DFT results

| formula | symmetry | system | functional | remark | calculated band gap Eg [eV] | observed |
|---|---|---|---|---|---|---|
| NaC2O2 | P21/c | - | DFT-HSE06 | - | 4.06 | - |
| Ba2BiAlO6 | Fm-3m, no. 225 | - | DFT-HSE06 | - | 1.19 | - |
| ZnBeTe2 | P-4m2, no. 115 | - | DFT-r2SCAN | - | 2.07 | - |
| Mg2RuH6 | Fm-3m, no. 225 | start: r²SCAN | GW (G0W0 from r2SCAN) | - | 4.74 | - |
| Tl2AlTeI3 | P2_1/c, no. 14 | - | DFT-HSE06 | - | 2.55 | - |
| K3BS3 | P2_1/c, no. 14 | - | DFT-HSE06 | - | 3.72 | - |
| sodium tin tribromide | R-3, no. 148 | - | DD-RSH-CAM with spin-orbit coupling | - | 4.49 | - |
| AcRhGe | Pnma, no. 62 | - | DFT-r2SCAN | - | 0.00 | - |
| Na3LuBr6 | P21/c | - | DFT-HSE06 | - | 5.55 | - |
| PbCuI3 | P-3m1, no. 164 | - | DFT-HSE06 | - | 2.68 | - |
| Ca2Ti2O5Cl2 | I4/mmm | - | DFT-HSE06 | - | 3.65 | - |
| double perovskite barium yttrium niobate | - | - | DFT-HSE06 | - | 4.50 | band gap = 3.8 eV (powder, diffuse reflectance) |
| beta-Ga2O3 | C2/m | - | an optimally tuned hybrid with spin-orbit coupling | - | 5.12 | band gap = 4.66 eV |
| Tb2Co2Al | Immm, no. 71 | - | DFT-r2SCAN | 4f levels left out | 0.00 | - |
| CuGaCl4 | P222, no. 16 | - | DFT-r2SCAN | - | 2.57 | - |
| ZrCu2As2 | Cmcm, no. 63 | - | DFT-r2SCAN | - | 0.00 | - |
| PbMg2I6 | P-3m1, no. 164 | - | DD-RSH-CAM with spin-orbit coupling | - | 3.26 | - |
| TlBiO2 | P21/m | - | DD-r2SCANH with spin-orbit coupling | - | 2.38 | - |
| Li3AgRe4O8F16 | Pmm2, no. 25 | - | DFT-HSE06 | - | 2.12 | - |
| BaSrHgTe3 | Pnma, no. 62 | - | DFT-HSE06 | - | 1.68 | - |
| Gd2GeCl2 | P-3m1, no. 164 | - | r2SCAN+rVV10 | - | 0.30 | - |
| BaAs4O7 | P6/mmm, no. 191 | - | DFT-HSE06 | - | 1.68 | - |
| Cs2Al2Si3O10 | Fdd2, no. 43 | - | DFT-HSE06 | - | 6.59 | - |
| Rb2BeGeO4 | I-4, no. 82 | - | GW (G0W0 from r2SCAN) | - | 7.12 | - |
| Zr(HPO3)2 | P-3 | - | r2SCAN+rVV10 | - | 5.02 | - |
| LaTeS | Cmce, no. 64 | - | DFT-r2SCAN | - | 0.81 | - |
| NaLi2Sb | Fm-3m, no. 225 | - | DFT-HSE06 | - | 1.23 | - |
| Tl2Sn2TeS2 | R-3m, no. 166 | - | HSE06+D3 | - | 0.00 | - |
| CaTiBr6 | R3, no. 146 | - | rev-vdW-DF2 | - | 1.45 | - |
| Na2BaMgV2O8 | P-3m1, no. 164 | - | DFT-r2SCAN | - | 4.05 | - |
| Na3PO4 | I-43m | - | DFT-r2SCAN | - | 5.16 | - |
| BaOs2P2 | I4/mmm, no. 139 | - | DFT-PBE | - | 0.00 | - |